V5Pt in #12 by HSE06 => mean atomic volume 13.2 Å³/atom
RhPdZnGa in #216 by r2SCAN => mean atomic volume 13.7 Å³/atom
alpha-SrSi2 by PBEsol => mean atomic volume 22.8 Å³/atom [experimental value: volume = 23.26 Å³/atom (diffraction)]
Ti2SSeTe2 in #156 by BEEF-vdW => mean atomic volume 26.0 Å³/atom
elpasolite Cs2KGaF6 by r2SCAN => mean atomic volume 18.1 Å³/atom
HgSnAs2 in #122 by HISS+SOC => mean atomic volume 27.7 Å³/atom
Ti2FeIr2PdAl2 in #115 by HSEsol => mean atomic volume 13.7 Å³/atom
PtSiS in Pca21 by PET-MAD-S 1.6 (machine-learned potential) => mean atomic volume 16.4 Å³/atom
BePb3STe3 in #160 by LDA => mean atomic volume 32.2 Å³/atom
RbCdIrIBr3Cl2 in #1 by PET-MAD-S 1.6 (machine-learned potential) => mean atomic volume 33.8 Å³/atom
CrMo4 in R-3m by MS-PBEl => mean atomic volume 14.8 Å³/atom
Ge3Si3C2 in #25 by HSE06 => mean atomic volume 15.8 Å³/atom